{"formula": "orthorhombic In2BaTe4", "sg": "#66", "xc": "MS-B86bl", "calculated energy gap [eV]": 1.26}
{"formula": "wurtz-stannite GaCd2AgS4", "xc": "r2SCAN+D4", "calculated energy gap [eV]": 1.62, "lab value": "optical gap = 2.15 eV (orthorhombic, 300 K)"}
{"formula": "monoclinic SnMg2S3O", "sg": "#8", "xc": "MS1", "calculated energy gap [eV]": 0.87}
{"formula": "ThNF", "sg": "R-3m", "case": "+2.25% biaxial strain in the (0001) plane", "xc": "DD-RSH-CAM", "calculated energy gap [eV]": 4.25, "lab value": "unstrained ThNF (R-3m): band gap = 3.0 eV (approximate experimental value)"}
{"formula": "orthorhombic Ni6TiZr", "sg": "#65", "xc": "vdW-DF", "calculated energy gap [eV]": 0.00}
{"formula": "monoclinic NbAg2LiSeS3", "sg": "#8", "xc": "PBE0", "calculated energy gap [eV]": 3.08}
{"formula": "Ag2GeSe2Te", "sg": "Cmc21", "xc": "r2SCAN+SOC", "calculated energy gap [eV]": 0.32}
{"formula": "orthorhombic GeO", "sg": "#31", "xc": "HSE", "calculated energy gap [eV]": 1.98}
{"formula": "monoclinic Al2SrO4", "sg": "#11", "xc": "r2SCAN0", "calculated energy gap [eV]": 7.50, "lab value": "Al2SrO4 (P21): band gap = 6.5 eV"}
{"formula": "monoclinic BiTe2", "sg": "#12", "xc": "HSE12s", "calculated energy gap [eV]": 0.31}
{"formula": "orthorhombic TiAgNaRb2S4", "sg": "#21", "case": "lattice parameters set to Rb2NaAgTiSe4 values", "xc": "HLE17", "calculated energy gap [eV]": 2.13}
{"formula": "tetragonal In2LiNaTe4", "sg": "#82", "case": "[001], [100] shear strain component = +3%", "xc": "HSE", "calculated energy gap [eV]": 2.13}